compound; space group; case; theory; remark; result; measured
C10H8Br2F2Sb2Ni; P-1; on the lattice of C10H8Br2F2Sb2Pt; r2SCAN+rVV10; -; largest spin moment on one atom 1.169 μB; -
MgFeC2O6; R-3; -; B3PW91; -; largest spin moment on one atom 3.692 μB; -
Rb2CuCrCl6; No. 164; spins 120° spiral; HSE06; -; "largest spin moment on one atom 2.738 μB; energy relative to the parallel start 1.105 meV per Cr atom"; -
LiAgVF6; P312; -; HSE06; doubtful: the run may have ended in a false, metastable or unconverged electronic or spin state; largest spin moment on one atom 1.201 μB; -
Pb2CoTeO6; No. 148; -; PBEsol; -; largest spin moment on one atom 2.532 μB; Pb2CoTeO6 (P21/c): ordered moment = 2.43 μB (for Co, at 5 K, by neutron diffraction, on a powder)
Ca2CuF8; No. 12; +3% biaxial strain in the (010) plane, other dimensions held; r2SCAN; -; "largest spin moment on one atom 0.600 μB; energy relative to the unstrained cell 11.47 meV/atom; mean in-plane stress, positive in tension 5.061 GPa"; -
C4H10Br2CuN10; P-1; -; HSEsol; -; largest spin moment on one atom 0.640 μB; -
C14H24N2NiO15P4; No. 15; -; PBEsol+SOC; -; "largest spin moment on one atom 1.555 μB; largest orbital moment on one atom, in size 0.125 μB"; -